Simulation summary

1. NbRuGa2 in No. 119: DFT (PBEsol) volumetric mass density 9.301 g cm⁻³, average nearest-neighbor distance ⟨dNN⟩ 2.737 Å, a 3.871 Å, c-axis lattice parameter 7.947 Å, average distance from the Ga site to its 12 nearest neighbors 2.761 Å
2. Ba2MoWO8 in I-4: DFT (PBEsol) birefringence (ne − no) 0.000
3. Nb3Ir in Pm-3n: DFT (PBE) average volume per atom 17.1 A^3/atom; vs observed: volume 16.92 Å³/atom (diffraction)
4. zinc-blende AlP in F-43m, +1% biaxial strain in the (001) plane: revPBE+D3 directional harmonic mean hole mass ⟨1/mh*⟩⁻¹ 0.343 mₑ, E(ε) − E(0) 1.609 meV per atom, mean in-plane stress σ∥ (positive = tensile) 1.227 GPa
5. graphite (C) in No. 194, uniaxially strained by -1.5% along [11-20]: rev-vdW-DF2 c-axis lattice parameter 6.592 Å, volumetric mass density 2.322 g cm⁻³, average nearest-neighbor distance ⟨dNN⟩ 1.412 Å, shortest C nearest-neighbour distance 1.412 Å, maximum distance from C to its first-shell neighbors 1.426 Å, mean lateral strain ε_lat 0.097 %; vs observed: unstrained C (graphite, P63/mmc): a = 2.46, c = 6.74 Å; unstrained C (hexagonal (graphite), P63/mmc): density 2.25 g/cm³
6. gamma TiAl, at a pressure of 5 GPa: DFT (r2SCAN) average volume per atom 15.5 A^3/atom
7. PtAl2 in No. 225, at the lattice parameters of PtSn2: DFT (PBEsol) density of states within about 0.2 eV of the Fermi energy 0.466 states/eV per atom, average vF 9.111 10⁵ m/s
8. InBP2 in No. 166: DFT (r2SCAN) ΔHf 0.48 eV atom⁻¹
9. Ba2N in No. 166: DFT (PBEsol) ab-plane ρ × λ 22.41 10⁻¹⁶ Ω m², ρλ figure of merit for c-axis transport 85.31 10⁻¹⁶ Ω m²
10. ZrCd2Al in No. 225: SevenNet-l3i5 (machine-learned potential) (remark: doubtful: the cell is unstable against strain in DFT) elastic stiffness constant C11 65.19 GPa, elastic stiffness constant C12 92.85 GPa, elastic stiffness constant C44 22.35 GPa
11. AuGa2 in No. 225: PBE+D3 density of states within about 0.2 eV of the Fermi energy 0.310 states/eV per atom, average vF 11.17 10⁵ m/s
12. TiWN in No. 129: PET-MAD-S 1.6 (machine-learned potential) lowest zone-center optical phonon frequency (negative if imaginary) 76.99 cm⁻¹
13. phi-AgIn2, (001) plane strained biaxially by -1%: DFT (PBEsol) ρλ figure of merit for c-axis transport 9.954 10⁻¹⁶ Ω m², mean in-plane stress σ∥ (positive = tensile) -1.414 GPa
14. hexagonal Na3Sb: PET-OMAD-S (machine-learned potential) K0 19 GPa
15. AlHfC2 in No. 187: DFT (PBEsol) volumetric mass density 7.257 g cm⁻³, average nearest-neighbor distance ⟨dNN⟩ 2.139 Å, a 3.705 Å, c-axis lattice parameter 4.417 Å, average distance from the Hf site to its 4 nearest neighbors 2.156 Å
16. antifluorite Li2Se in No. 225, (111) plane strained biaxially by +2%: MS2 average volume per atom 18.3 A^3/atom; vs observed: unstrained Li2Se (Fm-3m): volume 18.05 Å³/atom (diffraction)
17. CaCN2 in No. 166, at the lattice parameters of CdCN2: DFT (PBEsol) average nearest-neighbor distance ⟨dNN⟩ 1.512 Å, average distance from the Ca site to its 6 nearest neighbors 2.365 Å
18. Ca2AsCl in No. 166: PET-OMAD-S (machine-learned potential) K0 36 GPa
19. AgPN2 in I-42d: PET-MAD-S 1.6 (machine-learned potential) (remark: without LO-TO splitting) highest optical phonon frequency at Γ 1068 cm⁻¹
20. alpha-Ta2C in No. 164, uniaxially strained by +2% along [0001]: DFT (PBE) density of states within about 0.2 eV of the Fermi energy 0.234 states/eV per atom, E(ε) − E(0) 7.371 meV per atom, σ_uniaxial (tensile > 0) 8.172 GPa
21. Li2PtCl6 in No. 225: PET-OMat-S (machine-learned potential) ΔHf -1.08 eV atom⁻¹
22. B2 RuAl in Pm-3m: PET-OMAD-S (machine-learned potential) average volume per atom 13.2 A^3/atom; vs observed: volume 13.39 Å³/atom (diffraction)
23. InGa3As4 in P-4m2: DFT (PBEsol) ΔHf -0.27 eV atom⁻¹
24. rock-salt BaTe: PBE0 calculated direct band gap 3.282 eV